First-principles data

r2SCAN run on hexagonal TiTaAl (#194) finished: density of states N(E) averaged over approximately E_F ± 0.2 eV = 0.344 states/eV per atom, G_VRH = 93.88 GPa, VRH Young's modulus = 234.6 GPa, C11 = 294.9 GPa, C12 = 101.2 GPa, C13 = 71.12 GPa
SevenNet-0 (machine-learned potential) run on orthorhombic NbWRu₂Co₂ (#44) finished: lowest zone-center optical phonon frequency (negative if imaginary) = 16.69 cm^-1
r2SCAN+D3(BJ) run on C16H24Cl2N2O4 (P-1), +2% biaxial strain in the (001) plane finished: total energy per atom referenced to zero strain = 0.446 meV per atom, average in-plane normal stress (+ tensile, − compressive) = 0.417 GPa
r2SCAN run on tetragonal CdSiN₂ (#122), +2.4% biaxial strain in the (001) plane finished: cell volume per atom = 12.0 Å³ per atom
PET-OMat-S (machine-learned potential) run on FeB-type hafnium monosilicide finished: G_VRH = 91.76 GPa, VRH Young's modulus = 228.5 GPa, Hill-averaged Poisson ratio = 0.245, aggregate compressional wave velocity V_P = 5.217 km s⁻¹, polycrystalline transverse sound velocity = 3.031 km s⁻¹, Debye temperature from elastic wave velocities = 388.1 K
BLYP run on orthorhombic indium(II) sulfide (#58), +4.5% shear strain between [010] and [001] finished: computed bandgap energy = 1.41 eV; vs observed: unstrained InS (Pnnm): band gap 1.9 eV (single crystal, 300 K, optical measurements)
HSE06+D3 run on trigonal aluminium monosulfide (#164) finished: computed bandgap energy = 2.37 eV
TPSS run on rhombohedral Cd₃Zn₂Se₂Te₃ (#160) finished: computed bandgap energy = 0.55 eV
PBEsol+DMFT run on tetragonal NaLiBa₂Nb₄O₁₂ (#139), at 9 GPa finished: computed bandgap energy = 0.00 eV
HSE06 run on cubic Ta₃Os (#223), +0.75% uniaxial strain along [110] finished: computed bandgap energy = 0.00 eV
MACE-MPA-0 (machine-learned potential) run on rhombohedral Sr₂PtNi₃ (#166) finished: C44 = 36.14 GPa, Hill-averaged Poisson ratio = 0.312, aggregate compressional wave velocity V_P = 4.027 km s⁻¹, polycrystalline transverse sound velocity = 2.106 km s⁻¹, Debye temperature from elastic wave velocities = 267.8 K
LAK run on rhombohedral CsS₃F (#160) finished: computed minimum direct band gap = 2.145 eV
SCAN+rVV10 run on trigonal MoVTe₄ (#164), +2% biaxial strain in the (0001) plane, other dimensions held finished: total magnetic moment per atom = 0.17 μB/atom
PBEsol run on Y3GaO6 (Cmc21), -1% biaxial strain in the (001) plane finished: average electron effective mass = 0.46 m_0
PBEsol run on tetragonal AgCdSbS₄ (#82), on the lattice of AgCdPS4 finished: bulk elastic modulus = 34 GPa
rSCAN run on tetragonal TaW₅Mo₄ (#123) finished: reflectance R at λ = 589 nm = 57.56 %, refractive index n (λ = 589 nm) = 3.633, Im(ñ) at 589 nm = 3.575, refractive index n (λ = 193 nm) = 1.170, Im(ñ) at 193 nm = 3.380
PET-OMat-S (machine-learned potential) run on cubic TaPtCoZn (#216) (remark: not the ground state) finished: G_VRH = 49.50 GPa, VRH Young's modulus = 137.1 GPa, C11 = 220.9 GPa, C12 = 187.7 GPa, C44 = 98.65 GPa, Hill-averaged Poisson ratio = 0.385
r2SCAN+D3(BJ) run on triclinic C₁₆H₄Cl₄N₄ (#2), at 1.5 GPa finished: cell volume per atom = 11.4 Å³ per atom; vs observed: C16H4Cl4N4 (P-1) at ambient pressure: volume 12.89 Å³/atom (296 K, diffraction)
r2SCAN run on tetragonal Ag₂MnSiSe₄ (#82), on the lattice of Na2MnSiSe4 finished: average electron effective mass = 0.17 m_0
PBEsol run on hexagonal PtZn₂Si (#194) finished: E_f = -0.34 eV per atom
TASK run on γ′-TiCo₃, -1.5% uniaxial strain along [111] (remark: doubtful) finished: total magnetic moment per atom = 0.70 μB/atom
PBEsol run on tetragonal Sr₂ZrRuO₆ (#87) finished: cell volume per atom = 12.8 Å³ per atom
PBEsol run on CrCu3 (I4/mmm), on the lattice of CrAl3 finished: density of states N(E) averaged over approximately E_F ± 0.4 eV = 0.451 states/eV per atom, G_VRH = 33.98 GPa, VRH Young's modulus = 85.52 GPa, maximum site-projected spin moment = 3.446 μB, Hill-averaged Poisson ratio = 0.258
MACE-MPA-0 (machine-learned potential) run on trigonal PdNi₆Sn₄ (#156) finished: cell volume per atom = 15.3 Å³ per atom